Calculated properties

- ScInGaN3 (P3m1): PBEsol bulk modulus 204 GPa
- antifluorite rubidium sulfide, +2.4% biaxial strain parallel to (110): PBEsol energy relative to the unstrained cell 3.117 meV/atom, mean in-plane stress, positive in tension 0.666 GPa
- Heusler ScPd2Al (Fm-3m), on the lattice of ScPd2Ga: PBEsol density of states within about 0.2 eV of the Fermi level 0.474 states/eV per atom, mean Fermi velocity 6.341 10⁵ m/s
- Al2AsSb (P-4m2): PBEsol bulk modulus 62 GPa
- silicon carbide (P3m1, trigonal), +1.5% biaxial strain parallel to (0001): GFN1-xTB (tight binding) volume 12 Å³/atom; vs measured: unstrained SiC (51-layer polytype, R3m): volume = 10.34 Å³/atom (diffraction)
- hexagonal niobium diboride, uniaxially strained by +1% along [0001], zero transverse strain: PBEsol resistivity times mean free path, ρλ (in the basal plane) 5.997 10⁻¹⁶ Ω m², resistivity times mean free path, ρλ (along c) 6.047 10⁻¹⁶ Ω m², energy relative to the unstrained cell 1.306 meV/atom, uniaxial stress, positive in tension 4.650 GPa
- löllingite (iron diarsenide): LDA (remark: doubtful: the gap is so narrow that the bands may be inverted) hole mass (harmonic mean over directions) 0.641 m_e
- wurtzite zinc telluride: PET-OMAD-S (machine-learned potential) elastic constant C44 19.92 GPa, Poisson's ratio (Hill average) 0.292, longitudinal speed of sound in a polycrystal 3.723 km/s, transverse speed of sound in a polycrystal 2.016 km/s, elastic Debye temperature 220.5 K; vs measured: ZnTe (F-43m): Poisson's ratio = 0.31, longitudinal speed of sound = 3.8 km/s (298 K), Debye temperature = 223 K
- CaZn$_2$P$_2$ (P$\bar{3}$m1, trigonal), under 5 GPa: LDA calculated smallest direct gap 1.056 eV
- fcc scandium dihydride: PBEsol density of states within about 0.2 eV of the Fermi level 0.234 states/eV per atom, mean Fermi velocity 5.661 10⁵ m/s, shear modulus (Hill average) 66.71 GPa, Young's modulus (Hill average) 164.6 GPa, elastic constant C11 167.9 GPa, elastic constant C12 70.76 GPa
- NiRu (R$\bar{3}$m, rhombohedral): r²SCAN resistivity times mean free path, ρλ (in the basal plane) 4.561 10⁻¹⁶ Ω m², resistivity times mean free path, ρλ (along c) 4.931 10⁻¹⁶ Ω m²
- antifluorite sodium selenide (Fm$\bar{3}$m, cubic): PBEsol (remark: doubtful) hole mass (harmonic mean over directions) 0.728 m_e
- Zn3CdTe4 (P-43m): PBEsol density 5.761 g/cm³, mean distance to the nearest neighbour 2.660 Å, lattice constant a 6.180 Å, mean distance from Cd to its 4 nearest neighbours 2.779 Å, mean distance from Zn to its 4 nearest neighbours 2.643 Å
- AuZn (Pm$\bar{3}$m, cubic), fixed CuZn cell: PBEsol density of states within about 0.2 eV of the Fermi level 0.206 states/eV per atom, mean Fermi velocity 15.09 10⁵ m/s, Drude plasma energy (mean over directions) 10.33 eV, resistivity times mean free path, ρλ (mean over directions) 7.216 10⁻¹⁶ Ω m²
- CuAu-ordered GaAlAs2 (P-4m2), +1.2% biaxial strain in the (110) plane: PBEsol calculated smallest direct gap 0.845 eV
- α-chromium, under 2 GPa: r²SCAN volume 11 Å³/atom; vs measured: Cr (Im-3m) at ambient pressure: volume = 11.99 Å³/atom (diffraction)
- MoVC$_2$ (R$\bar{3}$m, rhombohedral): PBEsol volume 9 Å³/atom
- half-Heusler ScNiSb, under 5 GPa: r²SCAN mean electron mass 0.78 m_e
- Ni$_3$Pb$_2$Se$_2$ shandite: PET-OMAD-S (machine-learned potential) elastic constant C44 33.55 GPa, Poisson's ratio (Hill average) 0.327, longitudinal speed of sound in a polycrystal 3.122 km/s, transverse speed of sound in a polycrystal 1.584 km/s, elastic Debye temperature 200.9 K
- zinc-blende InP (F-43m), +1% uniaxial strain along [111]: LDA lowest optical phonon at the zone centre (negative if imaginary) 306.1 cm⁻¹
- rutile MgF2 (P42/mnm): revPBE calculated band gap 7.3 eV; vs measured: optical gap = 11.8 eV (single crystal)
- ZrPtGe (F$\bar{4}$3m, cubic), under 3 GPa: PBEsol (remark: without LO-TO splitting) top optical phonon 220 cm-1
- white tin (tin), under 3 GPa: r²SCAN (remark: without LO-TO splitting) top optical phonon 141 cm-1; vs measured: Sn (β-Sn, I41/amd) at ambient pressure: highest zone-centre phonon = 132.5 cm⁻¹ (Γ5 mode, neutron scattering)
- AlCu3 (P-6m2): PBEsol volume 12 Å³/atom
- TiNbCu2 (P-6m2): r²SCAN energy of formation 0.2 eV/atom
- alpha-magnesium hydride (P4$_2$/mnm, tetragonal): revPBE calculated smallest direct gap 4.737 eV
- ordered Mg$_{0.5}$Hg$_{0.5}$Se (P3m1, trigonal): HSE06@PBE calculated smallest direct gap 1.091 eV
- hexagonal close-packed yttrium: PBEsol (remark: doubtful) density of states within about 0.2 eV of the Fermi level 1.946 states/eV per atom
- L10 AuCu: PET-OMAD-S (machine-learned potential) elastic constant C44 64.80 GPa, Poisson's ratio (Hill average) 0.379, longitudinal speed of sound in a polycrystal 3.701 km/s, transverse speed of sound in a polycrystal 1.633 km/s, elastic Debye temperature 226.7 K
- TlInS2-III (P63/mmc): PBEsol volume 23 Å³/atom; vs measured: volume = 23.43 Å³/atom (diffraction)
- SiGe (P-6m2): PBE volume 22 Å³/atom
- SrBi$_2$O$_6$ (P$\bar{3}$1m, trigonal): PET-OMat-S (machine-learned potential) lowest optical phonon at the zone centre (negative if imaginary) 81.93 cm⁻¹, mean lattice thermal conductivity at 300 K 4.593 W/(m K), lattice thermal conductivity across the c axis at 300 K 5.437 W/(m K), lattice thermal conductivity along the c axis at 300 K 2.905 W/(m K), mean lattice thermal conductivity at 300 K with a single isotope of each element 4.600 W/(m K)